First-principles data

[r2SCAN+SOC] V4AlC2 in Cmcm, substitutional B on the C site (B_C), 1-in-12 replacement: electronic density of states near the Fermi level (within about 0.4 eV) = 0.586 states/eV per atom
[HSE] (100)-oriented Au4InSi surface in P-1, 4.5 Å thick (remark: doubtful): electronic density of states near the Fermi level (within about 0.2 eV) = 0.314 states/eV per atom
[GGA-PBEsol] LaYCrN4 in P21/m: speed of sound (shear waves, polycrystal) = 2.355 km/s, Debye temperature from elastic constants = 327.9 K
[r2SCAN+rVV10] Nb3WSeTe7 in Cm, neutral interstitial Te (Te_i), cell size N_atoms = 36: electronic density of states near the Fermi level (within about 0.4 eV) = 0.568 states/eV per atom
[HSE] Cu6Al in R-3m: calculated band gap = 0.0 eV
[HSE] Y3PtAl3Ge2 in P-62m, (10-10) surface, 6.0 Å film: calculated band gap = 0.0 eV
[r²SCAN] Ba8Bi5Se in I-4, neutral vacant Bi site (Vac_Bi) (site 2 of 2), supercell size: 28 atoms, reference: pure elements: E_form = 1.6 eV
[r²SCAN] TiVO3 in R3c (remark: not the ground state): ΔE_f = -3.0 eV per atom
[HSE06+D3(BJ)] vanadium(V) oxide (V2O5) in P21/c: calculated smallest valence-to-conduction band gap at the same k-point = 3.608 eV [measured: V2O5 (Pmmn): smallest direct gap = 2.3 eV (powder, diffuse reflectance)]
[optB88-vdW] (010)-oriented Cu2HgGeS3Te surface in Cm, 7.9 Å thick (remark: doubtful: it includes the strain energy of another functional's geometry): surface energy per unit area = 0.5 J m⁻²
[GGA-PBEsol] Mg6Ag2Ga in P-3m1, neutral antisite Ag on the Mg sublattice (Ag_Mg) (next to 4 Ag, 3 Ga and 7 Mg), cell size N_atoms = 36: electronic density of states near the Fermi level (within about 0.4 eV) = 0.301 states/eV per atom
[HSE12s] (11-20)-oriented Sc4PtNi3 surface in R-3m, 6.7 Å thick (remark: doubtful): electronic density of states near the Fermi level (within about 0.2 eV) = 0.609 states/eV per atom
[MACE-MPA-0+D3(BJ) (machine-learned potential)] BiSb5Se3Te6 in P3m1, neutral Se-on-Te antisite (site 5 of 6), 45-atom cell, from the pure elements: E_form = -0.1 eV
[r²SCAN] PtCoNi2Si2 in P4mm: B_0 = 225 GPa
[rMS-RPBEl] Ta2Mo in I4/mmm: electronic density of states near the Fermi level (within about 0.2 eV) = 0.945 states/eV per atom, average electron speed at the Fermi level = 4.867 10⁵ m/s
[HSE] RhNi4CuAl6 in Amm2, neutral antisite Cu on the Ni sublattice (Cu_Ni) (site 2 of 4), cell size N_atoms = 24: electronic density of states near the Fermi level (within about 0.4 eV) = 0.275 states/eV per atom